{"compound": "MnO3Zn2", "space_group": "Cc", "system": "neutral H_{i} center, 36-atom cell", "method": "r2SCAN meta-GGA", "remark": "doubtful", "net μ_spin per cell [Bohr magnetons]": 0.033, "maximum atom-resolved spin moment [Bohr magnetons]": 4.120}
{"compound": "S2Se3TeZr3", "space_group": "Cm", "method": "r2SCAN+D3(BJ)", "volume per atom [Å^3/atom]": 25.9}
{"compound": "hP12-B2W", "experimental value": "a = 2.981 Å (powder, 300 K, X-ray diffraction)", "method": "r2SCAN meta-GGA", "unit-cell edge length a [Å]": 3.013, "unit-cell edge length c [Å]": 13.94}
{"compound": "CrTiSiN", "space_group": "R3m", "system": "(11-20) surface, 5.8 Å film", "method": "DFT (PBEsol)", "net spin moment [μB per atom]": 0.24}
{"compound": "Hf6NiSe2", "space_group": "P31m", "system": "neutral H_{i} center, 27-atom cell", "method": "r2SCAN meta-GGA", "maximum host-atom displacement Δr_max [Å]": 0.071}
{"compound": "C3GeSi8", "space_group": "Pmm2", "method": "DFT (PBEsol)", "density of states N(E) averaged over approximately E_F ± 0.4 eV [states/eV per atom]": 0.145}
{"compound": "CaGa10Ru4Sr", "space_group": "C2/m", "method": "rVV10", "density of states N(E) averaged over approximately E_F ± 0.4 eV [states/eV per atom]": 0.505}
{"compound": "AuMgPdZn", "space_group": "F-43m", "system": "(110) face, 13.3 Å film", "method": "HSEsol", "computed E_g [eV]": 0.00}
{"compound": "BiNSc3", "space_group": "R-3m", "method": "HSEsol", "density of states N(E) averaged over approximately E_F ± 0.4 eV [states/eV per atom]": 0.669}
{"compound": "BaCo2N2", "space_group": "I4/mcm", "method": "HSE06 hybrid DFT", "computed E_g [eV]": 0.00}
{"compound": "Ba2O6RhZr", "space_group": "Fm-3m", "method": "AM05", "density of states N(E) averaged over approximately E_F ± 0.4 eV [states/eV per atom]": 0.462, "spin polarization near E_F [%]": -23.02, "maximum atom-resolved spin moment [Bohr magnetons]": 0.495}
{"compound": "Ag2Au4Ca", "space_group": "I4/mmm", "method": "HSE06 hybrid DFT", "remark": "doubtful: it includes the strain energy of another functional's geometry", "E_f [eV/atom]": -0.33}
{"compound": "YScGa", "space_group": "Pnma", "system": "(100) surface, 7.6 Å film", "method": "DFT-LDA", "remark": "doubtful: it includes the strain energy of another functional's geometry", "surface energy per unit area [J/m2]": 1.45}
{"compound": "N5Ti3Zr2", "space_group": "Immm", "system": "neutral Vac_{Ti} center (site 1 of 2), 50-atom cell", "method": "r2SCAN meta-GGA", "mean outward NN displacement Δr around the defect [Å]": 0.138, "maximum host-atom displacement Δr_max [Å]": 0.155}
{"compound": "La2AsSb", "space_group": "P4/mmm", "system": "(110) surface, 9.4 Å film", "method": "r2SCAN+D3(BJ)-ATM", "surface energy per unit area [J/m2]": 0.67}
{"compound": "PtCuPS2", "space_group": "Cmc21", "method": "HSE06 hybrid DFT", "computed widest band gap in the vicinity of the Fermi level [eV]": 0.706, "computed HOMO-LUMO gap [eV]": 0.706}